| crystal | space group | case | observed | theory | remark | result |
|---|---|---|---|---|---|---|
| In2AlAsSb2 | P3m1 | - | - | DFT (PBEsol) | - | unit-cell edge length a 4.431 angstrom; unit-cell parameter c 10.81 angstrom; D_calc 5.196 g cm⁻³; nearest-neighbor distance averaged over all atoms 2.639 angstrom; shortest As–neighbor distance in the first coordination shell 2.458 angstrom; maximum distance from As to its first-shell neighbors 2.684 angstrom |
| InAlO3 | P63/mmc | [0001] axis strained uniaxially by -1% | - | DFT (PBE) | - | calculated direct band gap 2.724 eV |
| LaCoAl4 | Pmma | - | volume 18.40 Å³/atom (diffraction) | DFT (PBEsol) | - | volume per atom 17.7 Å³/atom |
| InAlN2 | R-3m | - | Al0.5In0.5N (alloy, wurtzite, P63mc): optical gap 2.56 eV (film, sputtered on sapphire, degenerate n-type 10^20-10^21 cm-3, Burstein-Moss shifted) | HSE06@PBE | - | calculated direct band gap 3.524 eV |
| Fe2CoNi | I-4m2 | - | - | PET-OMat-S (machine-learned potential) | without LO-TO splitting | maximum zone-center phonon frequency (no LO-TO splitting) 296 cm-1 |
| CuGaSSe | Cc | - | - | AM05+U | - | electron effective mass m* 0.13 m₀ |
| rock-salt lead monoselenide | - | under an applied pressure of 2 GPa | PbSe (Fm-3m) at ambient pressure: volume 28.71 Å³/atom (diffraction) | DFT (PBE) | - | volume per atom 28.9 Å³/atom |
| BaHgPb | C2/m | under biaxial strain of +3% in the (001) plane | - | DFT (PBE) | - | volume per atom 36.3 Å³/atom |
| platinum(IV) selenide | - | 2D form | - | revPBE | - | ionization potential (IP) 5.70 eV |
| HfZr3N4 | P-3m1 | P-3m1 ordering, 25% unlike pairs | - | PW91 | - | calculated VBM–CBM gap 0.00 eV |
| antiperovskite MgCNi3 | - | - | - | DFT (PBE) | - | density of states within about 0.2 eV of the Fermi energy 0.876 states/eV per atom; Voigt–Reuss–Hill shear modulus 58.62 GPa; polycrystalline Young's modulus (Hill) 158.6 GPa; elastic constant C11 320.4 GPa; elastic constant C12 108.9 GPa; elastic constant C44 38.62 GPa |
| ZrVWC2 | R3m | +2.4% (0001) biaxial strain, out-of-plane dimension fixed | - | PET-OMat-S (machine-learned potential) | - | strain energy Es 20.72 meV per atom; mean in-plane stress σ∥ (positive = tensile) 10.90 GPa |
| rock-salt chromium(III) nitride | Fm-3m | - | Young's modulus 400 GPa (B1-NaCl); CrN (Fm-3m): C11 540 GPa (film, X-ray diffraction strain analysis of a polycrystalline coating) | DFT (PBE) | not the ground state | density of states within about 0.2 eV of the Fermi energy 1.159 states/eV per atom; ⟨vF⟩ 2.149 10⁵ m/s; spin polarization near EF 71.51 %; Voigt–Reuss–Hill shear modulus 103.4 GPa; polycrystalline Young's modulus (Hill) 264.4 GPa; elastic constant C11 371.8 GPa |
| paraelectric lithium metatantalate | - | under biaxial strain of +1.5% in the (0001) plane | unstrained LiTaO3 (R3c): volume 10.57 Å³/atom (293 K, diffraction) | PET-OMat-S+D3(BJ) (machine-learned potential) | - | volume per atom 10.9 Å³/atom |
| SiSn | P63/mmc | - | - | DFT (PBE) | - | θD from elastic constants 243.2 K |
| MgInAlO4 | Imma | - | - | HSE06@PBE | - | calculated direct band gap 4.079 eV |